DFT results

Q: What does HSE06+D3(BJ) give for trigonal HfSSe [P3m1, trigonal] (pressure: 6 GPa)?
A: The volume is 20 Å³/atom.

Q: What does DFT (PBEsol) give for Rb2Ga2Br5Cl [P1]?
A: The bulk modulus is 8 GPa.

Task: estimate the PBEsol+DMFT result for TiZr2N [Immm].
Answer: largest lasting moment of a d shell in the paramagnet 0.149 μB, largest instantaneous moment of a d shell 1.551 μB and mass enhancement of the quasiparticles 1.084

Q: What does DFT (PBEsol) give for SiO2 [Ibam]?
A: The static permittivity is 5.
In experiments on SiO2 (amorphous, fused quartz), the static permittivity is 3.9 (at 1 MHz).

Task: estimate the HSE12s result for orthorhombic Ta2NbWAg2 [Cmmm, orthorhombic].
Answer: volume 18 Å³/atom

Q: What does HISS give for In4AlP5 [R3m]?
A: The calculated band gap is 2.3 eV.
Experimentally, Al0.2In0.8P (P63mc) has a band gap of 1.8 eV (nanostructure, 300 K, broad cathodoluminescence peak assigned to the shell).

Q: What does r2SCAN meta-GGA give for InSn [P63/mmc]?
A: The density of states within about 0.2 eV of the Fermi level is 0.499 states/eV per atom.

Q: What does HSE06 hybrid DFT give for orthorhombic Sr2Ni3 [Immm, orthorhombic]?
A: The calculated band gap is 0.0 eV.

Q: What does PBEsol+U+SOC give for CeRuAsO [P4/nmm]?
A: The density of states within about 0.2 eV of the Fermi level is 1.308 states/eV per atom, the largest spin moment on one atom is 0.521 μB and the largest orbital moment on one atom, in size is 0.513 μB.

Q: What does DFT (PBEsol) give for cubic TaNiGa [F-43m, cubic] (ε_biax = +2% in the (001) plane)?
A: The energy relative to the unstrained cell is 12.01 meV/atom and the mean in-plane stress, positive in tension is 6.158 GPa.

Task: estimate the r2SCAN meta-GGA result for tetragonal Al4C2SSe [I-4, tetragonal] ([100], [001] shear strain component = +3.6%).
Answer: mean distance to the nearest neighbour 2.071 Å, shortest distance from Se to its first shell of neighbours 2.447 Å and longest distance from Se to its first shell of neighbours 2.488 Å

Q: What does DFT (PBEsol) give for monoclinic YBO3 [P21/m, monoclinic] (lattice parameters set to LaBO3 values)?
A: The mean distance to the nearest neighbour is 1.568 Å and the mean distance from the Y site to its 12 nearest neighbours is 2.702 Å.

Q: What does r2SCAN meta-GGA give for tetragonal AlPS4 [I-4, tetragonal] (ε_biax = +1% in the (001) plane)?
A: The volume is 23 Å³/atom.
Experiment gives unstrained AlPS4 (P222) a volume of 23.99 Å³/atom (diffraction).

Task: estimate the DFT-LDA result for CuAlF5 [Immm].
Answer: density of states within about 0.2 eV of the Fermi level 0.784 states/eV per atom and largest spin moment on one atom 0.070 μB

Q: What does PET-OMat-S (machine-learned potential) give for tetragonal Na2Mg2SbAs [P4mm, tetragonal] (superlattice period 1 + 1)?
A: The elastic Debye temperature is 263.1 K.

Q: What does DSH give for B8 MgTe ([1-100], [11-20] shear strain component = +3%)?
A: The calculated smallest direct gap is 2.886 eV.
In the lab, unstrained MgTe (zincblende, F-43m) shows a band gap of 3.4 eV (direct, low temperature).